| compound | space group | method | volume per atom [A^3/atom] | lab value |
|---|---|---|---|---|
| Heusler Rh2CuSn | - | r2SCAN | 14.6 | volume 14.51 Å³/atom (diffraction) |
| ErAu2 | I4/mmm, No. 139 | vdW-DF-cx | 19.8 | volume 19.94 Å³/atom (diffraction) |